DFT results

formula & space group & system & method & remark & result & measured \\
\hline
Ti2RuCu & P4/mmm & (110) surface, 4.3 Å film & PBEsol & - & density of states within about 0.2 eV of the Fermi level 1.058 states/eV per atom & - \\
CoPd & P-6m2 & - & PBE & - & density of states within about 0.2 eV of the Fermi level 0.968 states/eV per atom; mean Fermi velocity 3.547 10⁵ m/s; spin polarisation near the Fermi level -72.84 %; largest spin moment on one atom 1.985 μB & CoPd (alloy, Fm-3m): ordered moment = 2 μB (for Co, neutron diffuse scattering) \\
tetragonal PtNi$_3$Al$_4$(110) slab & P4/mmm & 8.2 Å thick film & LDA & - & density of states within about 0.2 eV of the Fermi level 0.422 states/eV per atom & - \\
cubic Al(111) slab & Fm$\bar{3}$m & 14.0 Å thick film & r²SCAN & - & density of states within about 0.2 eV of the Fermi level 0.425 states/eV per atom & - \\
orthorhombic CrCTe(100) slab & Pmn2$_1$ & 5.1 Å thick film & AM05 & - & density of states within about 0.2 eV of the Fermi level 0.388 states/eV per atom; spin polarisation near the Fermi level 63.68 %; largest spin moment on one atom 2.356 μB & - \\
orthorhombic Ni$_2$GeSi(010) slab & Pmc2$_1$ & 16.9 Å thick film & PBE & - & density of states within about 0.2 eV of the Fermi level 0.426 states/eV per atom & - \\
orthorhombic TiNb$_2$CN$_2$(010) slab & Imm2 & 4.3 Å thick film & PBEsol & - & density of states within about 0.2 eV of the Fermi level 0.581 states/eV per atom & - \\
B20 MnSi & P213 & (001) surface, 6.8 Å film & RPBE & - & density of states within about 0.2 eV of the Fermi level 0.616 states/eV per atom; spin polarisation near the Fermi level -17.91 %; largest spin moment on one atom 2.923 μB & - \\
rock-salt HfC & Fm-3m & (001) surface, 11.5 Å film & PBEsol & - & density of states within about 0.2 eV of the Fermi level 0.148 states/eV per atom & - \\
WMo6 & R-3 & (11-20) surface, 11.7 Å film & PBE & - & density of states within about 0.2 eV of the Fermi level 0.717 states/eV per atom & - \\
monoclinic PdNiGeSi(001) slab & P2$_1$/m & 6.0 Å thick film & PBEsol & - & density of states within about 0.2 eV of the Fermi level 0.530 states/eV per atom & - \\
monoclinic CoCu & C2/m & - & PBE & - & density of states within about 0.2 eV of the Fermi level 0.979 states/eV per atom; mean Fermi velocity 2.619 10⁵ m/s; spin polarisation near the Fermi level -65.33 %; largest spin moment on one atom 1.596 μB & - \\
orthorhombic PtPdSi$_2$ & Pmn2$_1$ & - & PBEsol & - & density of states within about 0.2 eV of the Fermi level 0.243 states/eV per atom & - \\
tetragonal Mn2As & P4/nmm & - & r²SCAN & - & density of states within about 0.2 eV of the Fermi level 0.682 states/eV per atom; spin polarisation near the Fermi level -21.16 %; largest spin moment on one atom 3.604 μB & ordered moment = 3.5 μB (Cu2Sb (C38) type, for Mn, 298 K, B site, neutron diffraction) \\
orthorhombic W$_3$GeSi$_5$(010) slab & Fmm2 & 13.7 Å thick film & PBEsol & - & density of states within about 0.2 eV of the Fermi level 0.466 states/eV per atom & - \\
tetragonal LiAg(001) slab & I4$_1$/amd & 9.1 Å thick film & PBEsol+D3 & doubtful & density of states within about 0.2 eV of the Fermi level 0.272 states/eV per atom & - \\
rhombohedral AuAg(10$\bar{1}$0) slab & R$\bar{3}$m & 5.1 Å thick film & WC & - & density of states within about 0.2 eV of the Fermi level 0.309 states/eV per atom & - \\
monoclinic NbTe$_2$ & - & - & rev-vdW-DF2 & - & density of states within about 0.2 eV of the Fermi level 0.397 states/eV per atom & - \\
tetragonal NiRu(110) slab & P4/mmm & 5.4 Å thick film & PBEsol & doubtful & density of states within about 0.2 eV of the Fermi level 1.611 states/eV per atom & - \\
orthorhombic HfMoSi(010) slab & Pnma & 6.9 Å thick film & PBEsol & - & density of states within about 0.2 eV of the Fermi level 0.587 states/eV per atom & - \\
cubic PdMg$_3$(111) slab & Pm$\bar{3}$m & 9.6 Å thick film & PBEsol & doubtful & density of states within about 0.2 eV of the Fermi level 0.467 states/eV per atom & - \\
monoclinic HfZrSe$_3$Te & Pm & atomically thin sheet, 2L & LDA & doubtful & density of states within about 0.2 eV of the Fermi level 0.144 states/eV per atom & - \\
ZrVP & Pnma & (001) surface, 11.7 Å film & LDA & - & density of states within about 0.2 eV of the Fermi level 0.746 states/eV per atom & - \\
RhAl & - & slab model of the (110) surface, thickness ~8 Å, Fe replacing the outermost Al atoms & LDA & - & density of states within about 0.2 eV of the Fermi level 0.744 states/eV per atom; spin polarisation near the Fermi level -34.84 %; largest spin moment on one atom 3.185 μB & - \\
HgSnSe3 & P3m1 & sheet, 2 layers & PBEsol+D3 & - & density of states within about 0.2 eV of the Fermi level 0.434 states/eV per atom & - \\
monoclinic RuCo$_4$(001) slab & C2/m & 5.3 Å thick film & r²SCAN & - & density of states within about 0.2 eV of the Fermi level 1.003 states/eV per atom; spin polarisation near the Fermi level -45.19 %; largest spin moment on one atom 2.023 μB & - \\
WMo & Cmmm & - & PBE & - & density of states within about 0.2 eV of the Fermi level 0.543 states/eV per atom; mean Fermi velocity 7.577 10⁵ m/s & - \\
orthorhombic ScVTe$_{10}$ & Amm2 & atomically thin sheet, 2L & PBE+D3(BJ) & doubtful & density of states within about 0.2 eV of the Fermi level 0.386 states/eV per atom; spin polarisation near the Fermi level 32.44 % & - \\
TiNbCN & R3m & (11-20) surface, 4.6 Å film & PBEsol & - & density of states within about 0.2 eV of the Fermi level 0.462 states/eV per atom & - \\
cubic CdO(110) slab & Fm$\bar{3}$m & 5.0 Å thick film & WC & - & density of states within about 0.2 eV of the Fermi level 0.298 states/eV per atom & - \\
hexagonal HfWN$_2$ & P$\bar{6}$m2 & - & LDA & - & density of states within about 0.2 eV of the Fermi level 0.413 states/eV per atom; mean Fermi velocity 5.895 10⁵ m/s & - \\
B1 NbC(001) slab & - & 4.4 Å thick film & optB88-vdW & - & density of states within about 0.2 eV of the Fermi level 0.372 states/eV per atom & - \\